Compound & Space group & experimental value & Method & Result \\
\hline
tetragonal Ru$_2$NbGa & P4/mmm & - & r2SCAN & average imaginary part of the interband relative permittivity (800–2500 nm) 17 \\
rhombohedral Zn$_2$(BO$_3$)Br & R$\bar{3}$c & - & r2SCAN shifted to the HSE06 gap & direct absorption edge (α = 1 μm⁻¹) 4.84 eV; calculated optical absorption onset relative to E$_g$ 0.07 eV; direct absorption edge (α = 10 μm⁻¹) 5.83 eV; direct optical absorption coefficient α at λ = 589 nm 0.00 per μm; limiting efficiency of a 0.5-micrometre-thick solar cell based on the direct absorption spectrum 0.0 % \\
Ge2ON2 & Cc & - & HSE06 & calculated band gap 4.07 eV \\
alpha-NiS & - & Debye temperature 373 K (calorimetric, low-temperature heat capacity) & r2SCAN & ratio of bulk to shear moduli (K/G) 2.21; speed of sound (longitudinal) 5.81 km/s; transverse speed of sound 3.09 km/s; average acoustic velocity 3.45 km/s; θ$_{Debye}$ 426 K; κ$_{min}$ 1.1 W/mK \\
RbK2MgBr5 & Immm & - & r2SCAN + spin-orbit coupling & spin-splitting energy ΔE (VB) 0.00 meV; coefficient α of the SOC-induced valence-band spin splitting 0.00 eV Å; SOC-induced conduction-band spin splitting 0.00 meV; conduction band spin splitting parameter α$_c$ 0.00 eV Å \\
La3Ni2In4 & C2/m & - & r2SCAN & absorption cross section per unit volume of a small sphere in water from 400 to 700 nm 16 μm²/μm³; absorption cross section per unit volume of a small sphere in water from 700 to 1350 nm 5.2 μm²/μm³ \\
monoclinic K$_2$BaZn$_2$O$_4$ & C2/m & - & r2SCAN + spin-orbit coupling & spin-splitting energy ΔE (VB) 0.00 meV; coefficient α of the SOC-induced valence-band spin splitting 0.00 eV Å; SOC-induced conduction-band spin splitting 0.00 meV; conduction band spin splitting parameter α$_c$ 0.00 eV Å \\
tetragonal Y$_3$Ag$_2$Ga & P4/mmm & - & r2SCAN & EFG V$_{zz}$ (Ag) 1.24 ×10²¹ V/m²; electric field gradient asymmetry η at the silver nucleus 0.00; EFG V$_{zz}$ (Ga) -3.01 ×10²¹ V/m²; electric field gradient asymmetry η at the gallium nucleus 0.00; unsigned quadrupole coupling constant (QCC) of Ga 12.4 MHz; highest pure quadrupole resonance frequency of gallium 6.22 MHz \\